| Crystal | Space group | System | expt. | Theory | Remark | Result |
|---|---|---|---|---|---|---|
| amorphous HfO2 with 6.7 OH per nm² | - | reaction Hf(NMe2)4 → HfC8H24N4(H)* (in which the surface's O-H bond parts, with what it took from the surface in brackets; Hf(NMe2)4 = tetrakis(dimethylamido)hafnium) at a full inhibitor layer of 3-hexyne (bound by hexyne + H* → C6H11*; 2.5 per nm²), 1.19 nm² cell, gas at 10 Pa | - | transition-state theory on rev-vdW-DF2//r2SCAN+rVV10 | not checked against measurements; one patch of a glass that a learned potential made; with estimated vibrations | lg(k/s⁻¹) for the reaction starting from the adsorbed state, 250 °C -0.2 |
| gaseous MoHF3⁻ | - | quartet, anion of: trifluorohydridomolybdenum | - | ωB97M-V//ωB97X-D3(BJ) | - | electronic spin-state splitting E_doublet − E_quartet 0.24 eV |
| otherwise H-covered Si(001)-2×1 | - | reaction SiH2Cl2(g) → SiH2Cl* + Cl* (dissociative adsorption; SiH2Cl goes to the Si atom and Cl to the Ge atom) at neighbouring atoms of two dimers in one row (bare Si and bare Ge), 2.36 nm² cell | - | transition-state theory on r2SCAN+rVV10 | this method missed its lab check on barriers | log10(rate/s⁻¹) per free site from the gas at 1 Torr, 400 °C 2.2; log10(rate/s⁻¹) per free site from the gas at 1 Torr, 600 °C 2.0; log10(rate/s⁻¹) per free site from the gas at 1 Torr, 800 °C 2.0; log10(rate/s⁻¹) per free site from the gas at 1 Torr, 1000 °C 2.0; log10 of the rate constant in s⁻¹ from the adsorbed state at 400 °C 10.4; log10 of the rate constant in s⁻¹ from the adsorbed state at 600 °C 10.7 |
| ferroelectric LiNbO3 | R3c | As(i) center | - | r2SCAN meta-GGA | the guest may have taken a host atom's site | Bader charge of the As atom in charge state +5 2.86 e; Bader charge of the As atom in charge state +3 1.84 e |
| pristine Ru(0001) | - | reaction Hf(NMe2)4 → C8H23HfN4* + H* (by C-H scission; Hf(NMe2)4 = tetrakis(dimethylamido)hafnium) at a full inhibitor layer of chlorotrimethylsilane (bound by SiMe3Cl → SiC3H8Cl* + ½ H2; 1.9 per nm²), less one molecule per cell,, 1.57 nm² cell, gas at 10 Pa | - | transition-state theory on r2SCAN+rVV10 | not checked against measurements; the inhibitors move aside, over an unknown barrier; the reference layer relaxed to a lower form; with estimated vibrations | lg(r_net / s⁻¹) per site, competing pathways excluded, T = 150 °C 4.1; lg(r_net / s⁻¹) per site, competing pathways excluded, T = 250 °C 4.1; lg(r_net / s⁻¹) per site, competing pathways excluded, T = 350 °C 4.0 |
| hydroxylated α-cristobalite SiO2(101) (single silanols, 4.9 OH/nm²) | - | band of the bend of OH bonded to Mo and Si (one mode per cell) at the reacting site after the step Mo(CO)6 → Mo(CO)5* + CO, 1.6 nm² cell | - | GGA-PBEsol | not checked against measurements; the product may have lower forms; rough, from few k-points | IR band intensity per simulation cell (sum over both field directions parallel to the surface) 170 km/mol |
| TiAl2 | I41/amd | - | TiAl2 (Cmmm): volume = 16.09 Å³/atom (diffraction) | rev-vdW-DF2 | - | cell volume per atom 15.8 Å^3/atom |
| SrNi2Ge | P6_3/mmc | (10-10) top surface, current in that plane and perpendicular to [-12-10], single crystal with fully diffuse surfaces | - | r2SCAN + a Boltzmann size-effect model | not checked against measurements; its bulk resistivity comes from a calculation that missed its lab check | thin-film resistivity at 295 K and 5 nm thickness 238 μΩ·cm; thin-film resistivity at 295 K and 10 nm thickness 168 μΩ·cm; thin-film resistivity at 295 K and 20 nm thickness 129 μΩ·cm |
| TiB2 | P6/mmm | Ag on Ti's site, rich limits set by the pure elements or spontaneous vacancies, ignoring other compounds | - | optB86b-vdW on r2SCAN geometries | not checked against measurements; may not be converged with the cell's size | heat of solution of bulk silver at the Ti-rich limit 6.73 eV; heat of solution of bulk silver at the B-rich limit 3.44 eV |
| gas-phase reaction Ta(OEt)5 + HF → TaF(OEt)4 + EtOH | - | - | - | PBE0-D3(BJ) | not checked against measurements | reaction enthalpy at 298 K -41.4 kJ mol⁻¹; ΔS_rxn at 298 K and 1 bar 51 J/(mol K) |
| an O dangling bond (backed by one Hf) near the interface of amorphous HfO2 on monolayer WSe2 | - | 1.3 Å into the amorphous HfO2 from interface 1 | - | HSE06+D3(BJ) | one site in one model; this method missed its lab check | CTL (+1/-1) referenced to the VBM of single-layer WSe2 0.15 eV; transition level below conduction band of monolayer WSe2 (+1/-1) 1.60 eV; thermodynamic transition level ε(+1/-1) relative to the valence band maximum of amorphous HfO2 2.51 eV; E_C − E_t (+1/-1, a-HfO2) 3.05 eV |
| dissociation of adsorbed CH3C(CH3)N into CH3C(CH2)N* and H* on Si-terminated Mo3Si(110) | - | - | - | rev-vdW-DF2 | not checked against measurements | reaction energy for separately adsorbed reactants and products 0.15 eV |
| gas-phase dissociative ionization e⁻ + MoCp2Cl → MoCp2⁺ + Cl + 2 e⁻ | - | - | - | ωB97M-V//ωB97X-D3(BJ) | not checked against measurements | thermodynamic threshold (T = 0 K) 9.35 eV |
| electron-impact cracking of SiClBrI2 gas to SiClBrI⁺ + I + 2e⁻ | - | - | - | ωB97M-V//ωB97X-D3(BJ) | not checked against measurements | thermodynamic threshold (T = 0 K) 10.39 eV |
| chd adsorbed on Si-terminated C54-TiSi2(111) | - | chd: 1,3-cyclohexadiene | - | rev-vdW-DF2 | - | adsorption zero-point energy difference, adsorbed minus free state 0.04 eV; Bader charge on the adsorbate (net) -1.21 e; Δφ on adsorption at 1.36 nm² per adsorbate -0.44 eV; harmonic ν_max of the adsorbate 3068 1/cm |
| the reaction AlCl3* + CuCl* → AlCl4* + Cu* on Al-terminated θ-CuAl2(001) | - | - | - | optB88-vdW//rev-vdW-DF2 | this method puts whole depositions too far uphill; the surface itself rearranges | reaction energy for separately adsorbed reactants and products 0.03 eV |
| non-crystalline InGaZnO4 formed by cooling at 3 kelvin per picosecond | - | O atom (bonded to 1 In, 1 Ga and 1 Zn at 1.81 to 2.17 Å), defect-free, quenched sample 4 | - | LAK on r2SCAN geometries | such values missed their lab check; a learned potential made the glass | ¹⁷O C_Q 5.37 MHz |
| amorphous silicon nitride with 20 at.% incorporated H (SiN:H, simulated as Si44N62H26) | - | one HF molecule, at one cell's bottleneck, in a ring of 8 Si and 8 N atoms, centred 1.42 Å from the nearest atom of the undisturbed glass, closest contact H to N 1.31 Å | - | r2SCAN+rVV10 | not checked against measurements; the glass is a bond-switching model; for the intact gas, which may also react with the glass; one of the path's saddles is unconfirmed, so the barrier may be too low | gas permeation barrier, taken as the maximum insertion energy along the easiest path through the glass with respect to the free gas 0.19 eV; migration barrier from the lowest-energy site to the highest saddle point on the most favorable path through the glass 0.98 eV; ZPE-corrected minus uncorrected permeation barrier 0.05 eV |
| pair of neutral Si and Sr atoms in vacuum | - | lowest electronic state found, head-on collision, by centre-of-mass energy | - | scalar-relativistic r2SCAN | not checked against measurements | minimum approach distance at an energy of 1000 eV 0.515 Å; minimum approach distance at an energy of 3000 eV 0.3377 Å |
| gas-phase GeOI fragmenting into GeI and atomic oxygen | - | - | - | CCSD(T)//ωB97X-D3(BJ) | not checked against measurements | BDE at 0 K 4.21 eV |
| selenium-doped GaAs (F-43m) with a dopant concentration of 8.1×10²⁰ atoms/cm³ (3.7% of the arsenic replaced) | - | periodic array of neutral dopants, at the undoped r2SCAN lattice, no spin-orbit coupling | - | HSE06 on r2SCAN geometries | this method missed its lab check | theoretical dopant-induced band-gap change ΔE_g between host-derived band edges -0.116 eV |
| adsorbed Cl atom on the Si-terminated CoSi2(111) surface precovered with 2.7 Co atoms/nm² | - | 1.12 nm² cell | - | rev-vdW-DF2 | - | d(Cl_ads–Co_surf), shortest 2.26 Å; d(Cl_ads–Si_surf), shortest 2.35 Å |
| cleavage of the N,N'-dimethylacetamidinate ligand from adsorbed AlH2(Me-amd) on Al/Ir-terminated IrAl(110) (both fragments remaining adsorbed) | - | Me-amd: N,N'-dimethylacetamidinate | - | r2SCAN+rVV10//rev-vdW-DF2 | this method puts whole depositions too far uphill; a bond is so stretched that an adsorbate may be little more than its pieces | reaction energy for separately adsorbed reactants and products 0.98 eV |
| Ge vacancy near the interface of SiO2 on relaxed Si0.75Ge0.25(001) | - | 7.9 Å into the Si0.75Ge0.25 from interface 1, at a site bonded to 1 Ge + 3 Si | - | HSE06 hybrid DFT | one site in one model; this method missed its lab check | effective correlation energy U (negative for negative-U behavior), charge state +1 0.40 eV; effective correlation energy U (negative for negative-U behavior), charge state 0 0.31 eV |
| OH/H-terminated GaN(10-10) (one OH on each surface Ga, one H on each surface N) | - | band of the torsion of OH bonded to Ga (mixed with the skeletal bend at NH bonded to three Ga; 6 modes per cell), 1.0 nm² cell | - | GGA-PBEsol | not checked against measurements; less sure, as it couples to atoms that were held | IR intensity per cell with the field normal to the surface 56 km/mol |
| silicon (100) surface, 2×1 dimer reconstruction, with one hydrogen atom on each dimer atom | - | reaction MoO2Br2 → MoO2Br* + Br* (opening one of the surface's Si-Si bonds), 1.18 nm² cell | - | optB88-vdW//r2SCAN+rVV10 | r2SCAN+rVV10 missed its lab check on barriers; a lower path may exist | transition-state energy relative to the adsorbed state 1.72 eV; transition-state level, with the zero of energy at the separated reactants 1.16 eV |
| gas-phase reaction cyclo[C(CH(CH3)2)CH2CH2CH(CH3)CH2CH] → cyclo[C(CHCH3)CH2CH2CH(CH3)CH2CH] + CH3 | - | - | - | a collision-limit estimate on CCSD(T)//PBE0-D3(BJ) with Lindemann falloff | not checked against measurements | log k upper limit (base 10, k in s⁻¹) at 300 °C and 100 Pa N2 -9.0 |
| D513 Ni2Al3(11-20) with one adsorbed O atom per cell | - | 135 Å² surface cell | - | r2SCAN meta-GGA | - | mean Al–O bond distance across the interface between added atoms and substrate 1.77 Å; mean Ni–O bond distance across the interface between added atoms and substrate 2.05 Å |
| rutile TiO2/HfO2 (100) superlattice | - | 1 and 3 cation planes in turn, stress-free, space group P2, the ideal rutile cell's axes | - | PBEsol on r2SCAN+rVV10 geometries | this method missed its lab check | ε_∞ along a 5.00; electronic dielectric constant ε_∞ along b 5.04; optical permittivity ε_∞ along c 5.44 |
| tetragonal (P42/nmc) Hf0.5Zr0.5O2 with Ta on 3.12% of the cation sites and N on 1.56% of the anion sites | - | stress-free, one quasi-random Zr16Hf15TaO63N cell | - | r2SCAN+rVV10 | not checked against measurements | arithmetic mean of the Voigt and Reuss bulk moduli 189 GPa; arithmetic mean of the Voigt and Reuss shear moduli 66 GPa |
| beta-Si3N4 | - | V(N)–O(N) complex, charge +1, spin 1/2, on the N site with 3 Si at a mean 1.73 Å and the N site with 3 Si at a mean 1.74 Å, about Cs symmetry, nucleus: O with 2 Si at 1.68 Å, part of the defect, 2.38 Å from the atom with the most spin | - | HSE06 hybrid DFT | this charge is never the stable one | atomic p spin population ρ_p (PAW sphere) 0.018 electrons |
| MoP | P-6m2 | isolated 0.8 nm thick (0001) slab, 5 atomic layers, both faces P-terminated | - | r2SCAN meta-GGA | - | optimized spacing between layers 1 and 2, counted from the top surface 1.531 Å; optimized spacing between layers 2 and 3, counted from the top surface 1.616 Å; optimized spacing between layers 3 and 4, counted from the top surface 1.616 Å |